When CaF2-type PtGa2 (-0.8% (001) biaxial strain) is calculated with PBE, the lowest optical phonon at the zone centre (negative if imaginary) is 155.9 cm⁻¹. We ran PBEsol on Al3Si6N11 (space group P4bm, tetragonal) (remark: doubtful) and found that its mean electron effective mass is 0.38 m_e. Experimentally, CoPd3 (alloy, Fm-3m) at ambient pressure has a saturation moment per atom of 0.85 μB (magnetic induction). When CoPd3 (space group Pm-3m, cubic) (at p = 4 GPa) is calculated with r2SCAN, the net magnetic moment is 0.8 μB/atom. We ran PET-OMAD-S (machine-learned potential) on SnGe (space group P63/mmc) and found that its volume is 24 Å³/atom. When Ag2CO3 (space group P21/m) (-0.8% uniaxial strain along [010]) is calculated with PBEsol, the energy relative to the unstrained cell is 0.253 meV/atom and the uniaxial stress, positive in tension is -0.756 GPa. When MgCd2Te3 (space group P3m1, trigonal) is calculated with PBEsol, the volume is 34 Å³/atom. When AgCuIn (space group I4mm, tetragonal) (-0.5% [001] uniaxial strain) is calculated with PBE, the density of states within about 0.2 eV of the Fermi level is 0.254 states/eV per atom and the mean Fermi velocity is 11.79 10⁵ m/s. Measurements on ZrO2 (tetragonal, P42/nmc) at ambient pressure find a highest zone-centre phonon of 648 cm⁻¹ (powder, Raman spectroscopy). We ran rigid-ion Morse (force field) on t-ZrO2 (at p = 2.5 GPa) (remark: doubtful: this method may have relaxed the cell to another structure than the given one; without LO-TO splitting) and found that its highest zone-center phonon frequency is 723 cm-1. We ran PBEsol on Mn5Co4Pd (space group P4/mmm, tetragonal) and found that its volume is 12 Å³/atom. We ran PET-OMat-S (machine-learned potential) on CoNi4Si10 (space group I4/m, tetragonal) and found that its volume is 13 Å³/atom. Experimentally, TaC (Fm-3m) has a volume of 11.04 Å³/atom (diffraction). We ran PBE on cubic TaC and found that its volume is 11 Å³/atom. We ran PBE on Pb2CdSeTe2 (space group I4mm, tetragonal) and found that its volume is 31 Å³/atom. When Mg3Zn5S7Se (space group P3m1, trigonal) is calculated with PET-OMat-S (machine-learned potential), the volume is 22 Å³/atom. Experimentally, Fe (Im-3m) has a bulk modulus of 170 GPa (293 K). When bcc Fe is calculated with AM05, the bulk modulus is 207 GPa. When ZrNb2N3 (space group Immm, orthorhombic) (-1.2% (100) biaxial strain) is calculated with BLYP, the density of states within about 0.2 eV of the Fermi level is 0.396 states/eV per atom, the energy relative to the unstrained cell is 5.545 meV/atom and the mean in-plane stress, positive in tension is -6.088 GPa. When WSnS3Te (space group P2_1/m, monoclinic) is calculated with r2SCAN+rVV10, the volume is 23 Å³/atom.